Computed values

zinc-blende GaAs (space group F-43m)
functional: HSE06
highest Γ-point phonon frequency without LO–TO splitting (HSE06): 268 cm-1
HSE06 integrated intensity of the strongest infrared band: 385 km/mol per formula unit
total IR intensity per unit volume (HSE06): 8.39 km/mol per Å³
fraction of the total IR intensity in the strongest line (HSE06): 100 %
HSE06 frequency of the most intense IR mode: 268 cm-1
observed: highest zone-centre phonon 269.1 cm⁻¹ (polycrystal, 295 K, micro-Raman)

AgMn2InSe4 (space group I-4)
functional: HSE06
highest Γ-point phonon frequency without LO–TO splitting (HSE06): 219 cm-1
HSE06 integrated intensity of the strongest infrared band: 467 km/mol per formula unit
total IR intensity per unit volume (HSE06): 5.84 km/mol per Å³
fraction of the total IR intensity in the strongest line (HSE06): 37 %
HSE06 frequency of the most intense IR mode: 203 cm-1

InAsS (space group Pnma)
functional: HSE06
remark: relaxed again to a c axis 8% longer than its try's
highest Γ-point phonon frequency without LO–TO splitting (HSE06): 333 cm-1
HSE06 integrated intensity of the strongest infrared band: 248 km/mol per formula unit
total IR intensity per unit volume (HSE06): 10.72 km/mol per Å³
fraction of the total IR intensity in the strongest line (HSE06): 30 %
HSE06 frequency of the most intense IR mode: 256 cm-1

Ba3NiO4 (space group P42/mmc)
functional: HSE06
highest Γ-point phonon frequency without LO–TO splitting (HSE06): 551 cm-1
HSE06-calculated scattering efficiency S of the strongest Raman band above 50 cm⁻¹: 118.9 10⁻⁹ per cm and steradian
total Raman scattering efficiency above 50 cm⁻¹ (HSE06, LO modes excluded): 202.5 10⁻⁹ per cm and steradian
HSE06 area fraction of the strongest peak in the Raman spectrum: 59 %
wavenumber of the most intense Raman band calculated with HSE06: 514 cm-1

NaSnN (space group R3m)
functional: HSE06+D3
highest Γ-point phonon frequency without LO–TO splitting (HSE06): 520 cm-1
fraction of the total IR intensity in the strongest line (HSE06): 82 %
HSE06 integrated intensity of the strongest infrared band: 1814 km/mol per formula unit
total IR intensity per unit volume (HSE06): 44.52 km/mol per Å³
HSE06 frequency of the most intense IR mode: 441 cm-1

Sr2AgInAs2H2 (space group P-4m2)
functional: HSE06
highest Γ-point phonon frequency without LO–TO splitting (HSE06): 860 cm-1
HSE06 integrated intensity of the strongest infrared band: 6261 km/mol per formula unit
total IR intensity per unit volume (HSE06): 83.25 km/mol per Å³
fraction of the total IR intensity in the strongest line (HSE06): 46 %

K2AgAlAs2 (space group Cmce)
functional: HSE06
highest Γ-point phonon frequency without LO–TO splitting (HSE06): 343 cm-1
HSE06 integrated intensity of the strongest infrared band: 500 km/mol per formula unit
total IR intensity per unit volume (HSE06): 8.74 km/mol per Å³
fraction of the total IR intensity in the strongest line (HSE06): 37 %
HSE06 frequency of the most intense IR mode: 255 cm-1

Ag3TaSe2S2 (space group Pmn21)
functional: HSE06
highest Γ-point phonon frequency without LO–TO splitting (HSE06): 411 cm-1
HSE06 integrated intensity of the strongest infrared band: 657 km/mol per formula unit
total IR intensity per unit volume (HSE06): 8.19 km/mol per Å³
fraction of the total IR intensity in the strongest line (HSE06): 39 %
HSE06 frequency of the most intense IR mode: 379 cm-1

Ca6SnO8 (space group Fm-3m)
functional: HSE06
highest Γ-point phonon frequency without LO–TO splitting (HSE06): 557 cm-1
HSE06 integrated intensity of the strongest infrared band: 4987 km/mol per formula unit
total IR intensity per unit volume (HSE06): 44.47 km/mol per Å³
fraction of the total IR intensity in the strongest line (HSE06): 52 %
HSE06 frequency of the most intense IR mode: 298 cm-1

indium thiobromide (space group P21/c)
functional: HSE06+D3
remark: relaxed again to an a axis 15% shorter than its try's
highest Γ-point phonon frequency without LO–TO splitting (HSE06): 337 cm-1
fraction of the total IR intensity in the strongest line (HSE06): 23 %
HSE06 integrated intensity of the strongest infrared band: 143 km/mol per formula unit
total IR intensity per unit volume (HSE06): 8.21 km/mol per Å³

Cd2ZnO3 (space group Cmc21)
functional: HSE06+D3
highest Γ-point phonon frequency without LO–TO splitting (HSE06): 549 cm-1
fraction of the total IR intensity in the strongest line (HSE06): 31 %
HSE06 integrated intensity of the strongest infrared band: 978 km/mol per formula unit
total IR intensity per unit volume (HSE06): 37.19 km/mol per Å³

KMgBr3 (space group Pnma)
functional: HSE06
highest Γ-point phonon frequency without LO–TO splitting (HSE06): 309 cm-1
HSE06-calculated scattering efficiency S of the strongest Raman band above 50 cm⁻¹: 59.1 10⁻⁹ per cm and steradian
total Raman scattering efficiency above 50 cm⁻¹ (HSE06, LO modes excluded): 117.2 10⁻⁹ per cm and steradian
HSE06 area fraction of the strongest peak in the Raman spectrum: 50 %
wavenumber of the most intense Raman band calculated with HSE06: 141 cm-1